Computed values

crystal; symmetry; system; functional; remark; result; measured
Mg3CdN; Pm-3m; -; DFT (PBEsol); -; density of states N(E) averaged over approximately EF ± 0.2 eV 0.321 states/eV per atom; -
Zr3Cu; Pm-3m; -1.5% uniaxial strain along [111]; MS2; -; "density of states N(E) averaged over approximately EF ± 0.2 eV 1.223 states/eV per atom; mean magnitude of the group velocity on the Fermi surface 2.864 10⁵ m/s; ΔE vs. the undeformed cell 1.193 meV/atom; tension-positive uniaxial stress -1.394 GPa"; -
Sr2NbTiO6; P4/mmm; (001) biaxial strain, ε = +3%; DFT (PBE); -; density of states N(E) averaged over approximately EF ± 0.2 eV 0.220 states/eV per atom; -
gamma-nickel; -; -; DFT (PBE); -; "density of states N(E) averaged over approximately EF ± 0.2 eV 1.677 states/eV per atom; mean magnitude of the group velocity on the Fermi surface 2.866 10⁵ m/s; spin polarization P close to the Fermi level -79.58 %; maximum local spin moment 0.673 μ_B"; ordered moment = 0.6 μB (for Ni, reduced to saturation at 0 K)
EuZn2Ge2; P4/nmm; (110) biaxial strain, ε = +1.5%; DFT (PBEsol); doubtful; "density of states N(E) averaged over approximately EF ± 0.2 eV 0.457 states/eV per atom; spin polarization P close to the Fermi level 53.73 %"; -
HfZr2CN2; P-3m1; -; DFT (PBEsol); -; density of states N(E) averaged over approximately EF ± 0.2 eV 0.283 states/eV per atom; -
ordered Sn0.5Ge0.5Te2; P-3m1; -; optB86b-vdW; doubtful; density of states N(E) averaged over approximately EF ± 0.2 eV 0.771 states/eV per atom; -
delta2-molybdenum mononitride; -; uniaxially strained by -1.2% along [0001]; DFT-LDA; -; "density of states N(E) averaged over approximately EF ± 0.2 eV 0.442 states/eV per atom; mean magnitude of the group velocity on the Fermi surface 7.179 10⁵ m/s; ΔE vs. the undeformed cell 2.906 meV/atom; tension-positive uniaxial stress -8.301 GPa"; -
Si2CGe; Cm; shear strain of +2.4% between the [010] and [001] directions; GFN1-xTB (tight binding); -; "density of states N(E) averaged over approximately EF ± 0.2 eV 0.051 states/eV per atom; ΔE vs. the undeformed cell 2.034 meV/atom; τ_shear 1.668 GPa"; -
hcp Ta; P63/mmc; -; TPSS; -; density of states N(E) averaged over approximately EF ± 0.2 eV 1.302 states/eV per atom; -
PtIr2CoSi4; Pm; -; MS2; -; density of states N(E) averaged over approximately EF ± 0.2 eV 0.245 states/eV per atom; -
MoRh; P-6m2; -; PW91; -; "density of states N(E) averaged over approximately EF ± 0.2 eV 0.936 states/eV per atom; mean magnitude of the group velocity on the Fermi surface 4.883 10⁵ m/s"; -